First-principles data

## BaSrFe2Rh2P4 (C222)
MS1 results
volume: 18.3 Å³/atom

## PdTeO3 (No. 11)
rVV10 results
volume: 15.7 Å³/atom

## Sn2ZrS6 (No. 162)
PET-OMAD-S+D3(BJ) (machine-learned potential) results
volume: 21.2 Å³/atom

## ZnHf3O (No. 63)
MACE-MPA-0 (machine-learned potential) results
volume: 16.3 Å³/atom

## Cr2W6V3 (No. 12)
DFT-r2SCAN results
volume: 14.4 Å³/atom

## V5MnRu4 (P4/mmm)
SevenNet-0 (machine-learned potential) results
volume: 13.3 Å³/atom

## Ti4ZrHf3As4 (No. 38)
DFT-HSE06 results
volume: 17.3 Å³/atom

## Sc2Mo2C3 (P-1)
DFT-r2SCAN results
volume: 13.0 Å³/atom

## B-Ta2O5 (No. 15)
DFT-PBEsol results
volume: 12.0 Å³/atom
lab value: Ta2O5 (Pmmm): volume 12.73 Å³/atom (diffraction)

## Ge7Sb (No. 160)
DFT-r2SCAN results
volume: 20.6 Å³/atom

## MgPdAu6 (Fmmm)
DFT-PBEsol results
volume: 16.6 Å³/atom

## SrCo2P4 (I4/mmm)
MACE-MPA-0 (machine-learned potential) results
volume: 16.6 Å³/atom

## InZnSr3 (No. 63)
PET-MAD-S 1.6 (machine-learned potential) results
volume: 36.5 Å³/atom

## Ga3AlSr6As8 (No. 1)
DFT-PBEsol results
volume: 26.4 Å³/atom

## PtMoTa2 (No. 123)
DFT-HSE06 results
volume: 16.6 Å³/atom

## MoNb11 (No. 65)
r2SCAN+D3(BJ)-ATM results
volume: 17.6 Å³/atom